Calculated properties

| Formula | Symmetry | System | Functional | Remark | Result | experiment |
|---|---|---|---|---|---|---|
| ordered BeSe0.4Te0.6 | #119 | at p = 6 GPa | PBEsol | - | lowest zone-center optical phonon frequency (negative if imaginary) 69.03 1/cm; lattice thermal conductivity (κ_xx + κ_yy + κ_zz)/3 at 300 K 49.47 W/(m·K); lattice thermal conductivity κ_⊥ (normal to c) at 300 K 57.93 W/(m·K); κ_l,avg (300 K, no isotope scattering) 71.37 W/(m·K) | - |
| CoRuMgSi | #216 | - | PBEsol | - | θ_D from the mean sound velocity 525.5 K | - |
| CdPd7 | #225 | +2.4% strain applied along the [110] axis | PBEsol | - | density of states N(E) averaged over approximately E_F ± 0.2 eV 1.434 states/eV per atom; elastic strain energy 3.373 meV/atom; tension-positive uniaxial stress 2.761 GPa | - |
| HgCd2Mg2SeTe4 | #8 | under biaxial strain of -3% in the (010) plane, other dimensions fixed | HSE06 | without LO-TO splitting | highest phonon wavenumber at q = 0 (without LO–TO splitting) 306 1/cm | - |
| TaRuN2 | Pmma | - | PBEsol | doubtful | formation energy from the elements -0.44 eV atom⁻¹ | - |
| Ga3InAs3P | #6 | - | r2SCAN | - | ρ_calc 5.129 g/cm³; ⟨d_NN⟩ 2.430 Å; cell parameter a 6.648 Å; b-axis length 4.037 Å; lattice parameter c 6.993 Å; angle between the a and c axes of the conventional cell 90.09 degrees | - |
| AuCd-type PtNb | - | -0.8% strain applied along the [001] axis | LDA (VWN) | - | density of states N(E) averaged over approximately E_F ± 0.2 eV 0.851 states/eV per atom; average Fermi velocity 4.096 10⁵ m/s | - |
| SnRu3CaGe | #187 | - | r2SCAN | doubtful; without LO-TO splitting | highest phonon wavenumber at q = 0 (without LO–TO splitting) 272 1/cm | - |
| ordered Si0.5Ge0.5 | #95 | +1.2% strain applied along the [001] axis | r2SCAN | - | elastic strain energy 1.091 meV/atom; tension-positive uniaxial stress 1.468 GPa | - |
| Pd3CuSn2 | P4/mmm | - | PBEsol | without LO-TO splitting | highest phonon wavenumber at q = 0 (without LO–TO splitting) 181 1/cm | - |
| SrZnO2 | P3121 | - | SCAN+rVV10 | - | atomic volume 15.1 Å3/atom | SrZnO2 (Pnma): volume 13.90 Å³/atom (diffraction) |
| Ge7C | Cm | - | PBEsol | - | atomic volume 19.8 Å3/atom | - |